With PBEsol with ACBN0's U's, we obtain for chalcopyrite magnesium silicon phosphide (I-42d) (using the r²SCAN-relaxed structure) a calculated band gap of 2.06 eV. In the lab, it shows a band gap of 2.34 eV (chalcopyrite, UV-vis-NIR transmittance).
Calculations on Mn3Al2Si3O12 (Ia-3d) with r2SCAN+rVV10 yield an isotropic shear modulus of 95.2 GPa, an isotropic Young's modulus of 243 GPa, an isotropic Poisson's ratio of 0.278, an elastic constant C11 of 315 GPa, an elastic constant C12 of 117 GPa and an elastic constant C13 of 117 GPa. As measured, it has a shear modulus of 93.35 GPa (garnet, 298 K, Hill average from single-crystal constants, resonance), a Poisson's ratio of 0.274 (garnet, 298 K, Hill average from single-crystal constants, resonance), a C11 of 310 GPa (295 K, Brillouin scattering) and a C12 of 114 GPa (295 K, Brillouin scattering).
Calculations on CsErZnSe3 (Cmcm) (on the r2SCAN+rVV10 structure) with DD-r2SCANH (remark: 4f levels left out) yield a calculated least direct gap of 3.80 eV. Experimentally, CsErZnSe3 (Cmcm) has an optical gap of 2.56 eV (for the face normal to the 10.9 Å axis, at an unstated temperature, by optical absorption, on a single crystal).
With vdW-DF-cx, we obtain for α-copper(I) thiocyanate a formation energy of 0.18 eV per atom.
With revPBE, we obtain for intermetallic TmAu$_{2}$ (I4/mmm) a formation energy of -0.89 eV per atom.
Calculations on 2-MnP4 (P-1) with HSE yield a calculated band gap of 1.59 eV. Experimentally, MnP4 (monoclinic 8-layer (8L), C2/c) has a band gap of 0.28 eV (single crystal, thermal gap, twice the resistivity activation energy, resistivity vs temperature).
Calculations on EuZn2P2 (P-3m1) with rev-vdW-DF2 yield a volume of 19.4 Å³ per atom.
With HSE, we obtain for cubic ferroferric oxide a volume of 10.6 Å³ per atom. Experimentally, it has a volume of 10.60 Å³/atom (298 K, diffraction).
Calculations on LuFe$_{2}$O$_{4}$ (lutetium iron oxide) (R-3m) with optB88-vdW yield a lattice constant a of 3.415 Å and a lattice constant c of 25.249 Å. Measurements on LuFe2O4 (R-3m) find a = 3.437 Å ((1,1)-type).
With BLYP, we obtain for alpha-tungsten monoboride a formation energy of -0.20 eV per atom. As measured, it has a formation enthalpy of -17 kcal/mol (298 K).
Calculations on rubidium hexafluorozirconate (P-3m1) with LDA (remark: without LO-TO splitting) yield a highest zone-center phonon of 589 cm⁻¹.
Calculations on Heusler SnVNi$_{2}$ with r2SCAN+rVV10 yield a spin moment of V of 1.53 μB.
Calculations on cotunnite (lead(II) chloride) (Pnma) (geometry from r2SCAN plus rVV10 nonlocal correlation) with HSE06 with spin-orbit coupling yield a calculated band gap of 4.14 eV. In experiments on PbCl2 (Pnma), the band gap is 4.86 eV (probably a direct gap, at an unstated temperature, from optical spectra, on microcrystals embedded in NaCl).
With r2SCAN with independent particles and r2SCAN's gap, at long wavelengths, we obtain for B3 aluminum arsenide (using the r²SCAN-relaxed structure) a refractive index of 2.90 and a birefringence of 0.000. Experiment gives it a refractive index of 2.95 (at 850 nm).
With HSE, we obtain for bismuth selenoiodide (Pnma) a volume of 35.2 Å³ per atom. Experiment gives BiSeI (Pnma) a volume of 32.34 Å³/atom (293 K, diffraction).
With vdW-DF2, we obtain for Zn$_{3}$In$_{2}$S$_{6}$ (zinc indium sulfide) (P3m1) a lattice constant a of 4.007 Å and a lattice constant c of 18.994 Å. In the lab, it shows a = 3.87, c = 18.9 Å (X-ray diffraction).
With r²SCAN, we obtain for chalcopyrite CuAlS2 (I-42d) an isotropic shear modulus of 38.3 GPa, an isotropic Young's modulus of 100 GPa, an isotropic Poisson's ratio of 0.311, an elastic constant C11 of 118 GPa, an elastic constant C12 of 69.9 GPa and an elastic constant C13 of 73.7 GPa.
Calculations on yttrium hexaboride (Pm-3m) with r2SCANh yield a volume of 9.7 Å³ per atom.
Calculations on CeOs$_{4}$P$_{12}$ (cerium osmium phosphide) (Im-3) with rVV10 yield an isotropic shear modulus of 115 GPa, an isotropic Young's modulus of 278 GPa, an isotropic Poisson's ratio of 0.211, an elastic constant C11 of 318 GPa, an elastic constant C12 of 81.4 GPa and an elastic constant C13 of 81.4 GPa.
With r2SCAN+rVV10, we obtain for Tl$_{2}$Cu$_{2}$SnS$_{4}$ (thallium copper tin sulfide) (Ibam) a volume of 22.4 Å³ per atom. Measurements on Tl2Cu2SnS4 (Ibam) find a volume of 22.58 Å³/atom (175 K, diffraction).
Calculations on KYbSiS4 (P21) with r2SCAN+D3 yield a calculated least direct gap of 0.23 eV.
With r2SCANh, we obtain for indium(I) iodide (Cmcm) a formation energy of -0.56 eV per atom. Experiment gives it a formation enthalpy of -116.3 kJ/mol (298 K).
Calculations on monoclinic lithium metaborate with HSE yield a lattice constant a of 5.663 Å, a lattice constant b of 4.349 Å, a lattice constant c of 6.618 Å and a cell angle β of 110.29 degrees. Measurements on it find a = 5.853, b = 4.346 Å (monoclinic, infinite BO2 chains, single crystal, P2_1/c setting, single-crystal XRD, on the paper's own axes).
With HSEsol, we obtain for beryllium silicate (R-3) a formation energy of -2.98 eV per atom. Experiment gives it a formation enthalpy of -2159 kJ/mol (298 K).